How well do first-principles methods describe C2HN3PbS (Pbca)?

Volume: calculated: r2SCAN+rVV10 15.11 Å³/atom | expt.: 15.30 Å³/atom (296 K, diffraction)